Computed values

Within BEEF-vdW, the (001) AgBS₂ surface [C2/c] (film thickness 6.9 Å) is found to have an ionization energy of 6.40 eV.
Within r2SCAN+SOC, the (100) InAlBP₃ surface [Pmn2₁] (film thickness 11.1 Å) is found to have an ionization energy of 5.45 eV.
the (112̄0) CaMg₂PBi surface [P3m1] (film thickness 4.5 Å) was studied in r2SCAN, where its ionization energy equals 4.54 eV.
the (010) MgCd₅Te₆ surface [Cm] (film thickness 6.9 Å) was studied in r2SCAN, where its ionization energy equals 5.66 eV.
Within HSE06, the (010) surface of SrTiO3 [P21/m] (7.7 Å film) is found to have an ionization energy of 6.24 eV. Experiment gives SrTiO3 (cubic perovskite, Pm-3m) an ionisation energy of 7.5 eV ((001) face, photoelectron spectroscopy).
Within LDA, a two-dimensional (2D) nanosheet of silver chromium thiophosphate (AgCrP₂S₆) [P2/c] (1 ML) (remark: not the ground state) is found to have an ionization energy of 6.02 eV.
the (112̄0) SrPuO₄ surface [R3̄m] (film thickness 7.8 Å) was studied in r2SCAN, where its ionization energy equals 4.39 eV.
the (112̄0) Na₄HgP₂ surface [R3̄m] (film thickness 5.0 Å) was studied in revTPSS, where its ionization energy equals 2.92 eV.
A two-dimensional (2D) nanosheet of InSbO₃ [R3̄] (2 monolayers) was studied in HSE06+D3(BJ), where its ionization energy equals 6.22 eV.
the (100) ordered Rb₀.₅Li₀.₅Br surface [Immm] (film thickness 6.4 Å) was studied in PBEsol+D3, where its ionization energy equals 5.73 eV.
Within HISS, the (100) PbHg₄Se₅ surface [Imm2] (film thickness 8.8 Å) is found to have an ionization energy of 5.73 eV.
Within SCAN, the (10-10) surface of LiIO3 [P63] (4.7 Å film) is found to have an ionization energy of 6.53 eV.